DFT results

| Compound | Symmetry | Case | Functional | Atomic volume [Å3/atom] | experiment |
|---|---|---|---|---|---|
| ZrNi2Si2 | I4/mmm, tetragonal | - | r²SCAN | 13.6 | volume = 13.61 Å³/atom (diffraction) |
| BaCaZn2Bi2H2 | Pm, monoclinic | superlattice with 2/2 periodicity | HSE06 | 22.9 | - |
| CaLaGa4 | F-43m, cubic | - | r²SCAN+SOC | 21.0 | - |
| 2H-TaS2 | P63/mmc | - | r²SCAN+D3(BJ) | 19.3 | volume = 19.18 Å³/atom (diffraction) |
| ZrTaC2 | P-3m1, trigonal | superlattice with 3/3 periodicity | r²SCAN | 12.0 | - |
| KScO2 | P63/mmc | - | HSE06 | 13.7 | - |
| BaSrNi2Zn2Si2Ge2 | P2, monoclinic | superlattice with 2/2 periodicity | PET-OMat-S (machine-learned potential) | 19.2 | - |
| LaAuCuGaSn | Pma2, orthorhombic | superlattice with 2/2 periodicity | PET-OMat-S (machine-learned potential) | 21.5 | - |
| CrMoP2 | P-3m1, trigonal | superlattice with 1/1 periodicity | HSE06 | 13.0 | - |
| TaMnNi2 | I4/mmm, tetragonal | - | GGA-PBEsol | 12.2 | - |
| Cd2ZnHgS4 | Pc, monoclinic | superlattice with 2/2 periodicity | LDA | 22.8 | - |
| AlInSe2 | P4/mmm | 1 + 1 superlattice | r²SCAN | 22.9 | - |
| Au4In4SnBi | P3m1, trigonal | superlattice with 1/1 periodicity | GGA-PBEsol | 24.3 | - |
| cubic perovskite YAlO3 | Pm-3m | - | rSCAN | 9.9 | YAlO3 (P63/mmc): volume = 12.34 Å³/atom (diffraction) |
| In8TeSeS2 | Pmm2 | 1 + 1 superlattice | PET-MAD-S 1.6 (machine-learned potential) | 26.9 | - |
| RbK2Cu3P2 | R-3m, rhombohedral | - | GGA-PBEsol | 22.9 | - |
| YGaSiGe | P4/mmm, tetragonal | superlattice with 2/2 periodicity | GGA-PBEsol | 18.4 | - |
| TiRh2Si | I4/mmm, tetragonal | - | r²SCAN | 13.6 | - |
| Co2NiPdSi4 | P1 | 1 + 1 superlattice | r²SCAN | 11.5 | - |
| Ag5Pd5Sn2 | Pmmm | 1 + 1 superlattice | r²SCAN | 16.8 | - |
| TaFe2Ni2Zn | Imm2, orthorhombic | superlattice with 1/1 periodicity | GGA-PBEsol | 12.0 | - |
| ScCoZn | Imma | - | MACE-MPA-0 (machine-learned potential) | 15.0 | - |
| TiNb | P-3m1, trigonal | superlattice with 4/4 periodicity | MS-B86bl | 17.9 | - |
| TiNbFe3Pt3 | Pmmm, orthorhombic | superlattice with 2/2 periodicity | MACE-MPA-0 (machine-learned potential) | 14.2 | - |
| Ba2BiSbO6 | Cm, monoclinic | superlattice with 2/2 periodicity | SevenNet-0 (machine-learned potential) | 16.5 | Ba2BiSbO6 (R-3): volume = 15.66 Å³/atom (diffraction) |
| Ca2Al2Ga2SnGe | Cmm2, orthorhombic | superlattice with 2/2 periodicity | r²SCAN | 21.1 | - |
| VCrB2 | C2/m, monoclinic | superlattice with 2/2 periodicity | PET-OMat-S (machine-learned potential) | 8.7 | - |
| aluminium diboride (AlB2) | P6/mmm, hexagonal | - | PBEsol+SOC | 8.5 | - |
| Hf4Os2Al3In3 | P-6m2, hexagonal | superlattice with 1/1 periodicity | GGA-PBEsol | 18.0 | - |
| BaNiS3 | P63/mmc, hexagonal | - | r²SCAN | 21.7 | - |
| silicon(IV) selenide (SiSe2) | I-42d, tetragonal | - | SCAN | 26.2 | SiSe2 (Ibam): volume = 28.25 Å³/atom (diffraction) |
| Mg2Sn2SbPAs2 | P1 | 1 + 1 superlattice | HSE06 | 28.4 | - |